Simulation summary

kyawthuite (BiSbO4) (space group C2/c); PBEsol; static dielectric constant: 21.8 [observed: static permittivity = 19.3 (powder, microwave dielectric measurement)]
AlB5N3P3 (space group P-6m2, #187); GFN1-xTB (tight binding) (remark: doubtful: it relaxed to a cell whose proportions differ from the given one's by over 8%; without LO-TO splitting); highest zone-center phonon frequency: 1213 cm⁻¹
AlGa2N3 (space group P3m1, #156), P3m1 order with 33% unlike pairs; WC; formation energy: -1.07 eV per atom
ScBi (scandium monobismuthide) (space group Fm-3m, #225), on the lattice of ScSb; LDA; calculated band gap: 0.00 eV
AgCuMn2As2 (space group Pmm2); PBEsol; density: 8.013 g/cm³; mean distance to the nearest neighbour: 2.452 Å; lattice constant a: 3.658 Å; lattice constant b: 3.659 Å; lattice constant c: 6.675 Å; mean distance from the As site to its first shell of neighbours: 2.385 Å
SiWS5 (space group I4mm); PBE (remark: doubtful: it includes the strain energy of another functional's geometry); formation energy: 0.13 eV per atom
TaTiSi4 (space group P2_1/m, #11), +1% biaxial strain in the (001) plane; LDA; lattice constant a: 7.062 Å; lattice constant b: 3.592 Å; lattice constant c: 6.972 Å; density: 6.619 g/cm³; mean distance to the nearest neighbour: 2.494 Å; shortest distance from Ta to its first shell of neighbours: 2.607 Å
ordered Ge0.5Sn0.5BrI (space group R3m, #160); rev-vdW-DF2; lattice constant a: 4.254 Å; lattice constant c: 39.91 Å; density: 4.818 g/cm³; mean distance to the nearest neighbour: 2.994 Å; shortest distance from I to its first shell of neighbours: 3.022 Å; longest distance from I to its first shell of neighbours: 3.166 Å
KCaCO3F (space group P-6m2); PBE; lowest optical phonon at the zone centre (negative if imaginary): 77.00 cm⁻¹; mean electronic relative permittivity: 2.393; long-wavelength refractive index (mean over directions): 1.547; birefringence (extraordinary less ordinary index): -0.128
HfO2 (space group P42/nmc), +3% biaxial strain in the (001) plane; rSCAN; energy relative to the unstrained cell: 36.07 meV/atom; mean in-plane stress, positive in tension: 17.30 GPa
Al2BiScO6 (space group I-42m, #121), at 7.5 GPa; SevenNet-0 (machine-learned potential); volume: 9.9 Å³ per atom
Al2GaBN4 (space group P3m1, #156); revTPSS; hole mass (harmonic mean over directions): 0.706 m_e
Sn2LaKO6 (space group P4/mmm, #123), at 7.5 GPa; PBE; lattice constant a: 4.029 Å; lattice constant c: 8.141 Å; density: 6.428 g/cm³; mean distance to the nearest neighbour: 2.174 Å; shortest distance from O to its first shell of neighbours: 1.996 Å; longest distance from O to its first shell of neighbours: 2.074 Å
Cu2SrO3 (space group Cmmm, #65); r²SCAN; longest distance from Sr to its first shell of neighbours: 2.637 Å
ordered SnSe1.25S0.75 (space group Cm, #8), +2% biaxial strain in the (010) plane, other dimensions held; PBEsol (remark: doubtful: the gap is so narrow that the bands may be inverted); mean electron effective mass: 0.31 electron masses
BaFe2OS2 (space group Pmmn); PBEsol; net magnetic moment: 1.32 μB per atom